formula; space group; case; experiment; theory; average volume per atom [Å³ per atom]
AlTi2N MAX phase; -; -; -; PET-OMat-S (machine-learned potential); 13.3
rhombohedral Mo2Zr3N5; R-3m, rhombohedral; under 4 GPa; -; PET-MAD-S 1.6 (machine-learned potential); 11.1
γ-YDS; -; -; Y2Si2O7 (C2/m): volume 12.92 Å³/atom (280 K, diffraction); PET-OMat-S (machine-learned potential); 13.2
orthorhombic Ti2ZrHfSi8; Amm2, orthorhombic; -2% biaxial strain parallel to (001); -; DFT (PBEsol); 14.7
4H-carborundum; -; -; SiC (R3m): volume 10.33 Å³/atom (diffraction); r2SCAN meta-GGA; 10.3
trigonal ordered Mg0.25Zn0.75O; P3m1, trigonal; -1.2% biaxial strain parallel to (0001); -; DFT (PBE); 12.2
Ge9Si; I-4m2; -; -; PBE+D3; 23.5
tetragonal TaTiBa2O6; P4/mmm, tetragonal; +2.4% biaxial strain parallel to (100); -; DFT (PBEsol); 13.7
8H-ZnS; P63mc; at 2 GPa; ZnS (8-layer polytype, P63mc) at ambient pressure: volume 19.71 Å³/atom (diffraction); Stillinger-Weber (force field); 19.3
cubic In3Lu; Pm-3m, cubic; -; volume 23.59 Å³/atom (diffraction); CHGNet 0.3.0 (machine-learned potential); 24.5
rhombohedral ordered In0.75Al0.25As; R3m, rhombohedral; +0.75% biaxial strain parallel to (0001); -; CHGNet 0.3.0+D3(BJ) (machine-learned potential); 26.8
orthorhombic Zn7S6Se; Imm2, orthorhombic; -; -; DFT-LDA; 19.1
hexagonal MnS (manganese monosulfide); P63/mmc, hexagonal; -; MnS (F-43m): volume 21.95 Å³/atom (diffraction); DFT (PBE); 16.1
hexagonal Cd2AsCl; P-6m2, hexagonal; -; -; r2SCAN meta-GGA; 24.2
trigonal ordered Ge0.25Si0.75; P3m1, trigonal; +2% biaxial strain parallel to (10-10); -; DFT-LDA; 21.0
orthorhombic ordered Sc0.75In0.25N; Cmmm, orthorhombic; -2.4% biaxial strain parallel to (001); -; DFT (PBEsol); 11.1